Calculated properties

At the PBEsol level, KInO2 (#164) (remark: without LO-TO splitting) shows a highest phonon wavenumber at q = 0 (without LO–TO splitting) of 469 cm-1.
At the PBEsol level, SrAu5 (#216) shows a lowest optical phonon frequency at Γ (imaginary shown as negative) of 39.04 cm-1.
At the rMS-RPBEl level, Cu6InAl (P-6m2) shows a cell volume per atom of 13 Å3/atom.
At the PBEsol level, Mn2CoSn (F-43m) (remark: doubtful) shows a magnetization M of 0.8 μB per atom. As measured, it has a saturation moment per atom of 0.745 μB (polycrystal, 5 K, SQUID).
At the SevenNet-l3i5 (machine-learned potential) level, ordered Cd0.8Mg0.2S (#119) shows an elastic stiffness coefficient c44 of 22.26 GPa, a Poisson's ratio ν_H in the Hill approximation of 0.365, a longitudinal wave speed c_L in a polycrystal of 4.202 km s⁻¹, an isotropic aggregate V_S of 1.939 km s⁻¹ and an elastic Debye temperature θ_D of 220.8 K.
At the HSE06 level, OsTlCl6 (#166) shows a magnetization M of 0.0 μB per atom.
At the HSE06 level, BaCa4Cd (#123) (ε_biax = +3% in the (001) plane) (remark: without LO-TO splitting) shows a highest phonon wavenumber at q = 0 (without LO–TO splitting) of 169 cm-1.
According to B1WC, Cd3PI3 (Pm) has a theoretical energy band gap of 2.3 eV.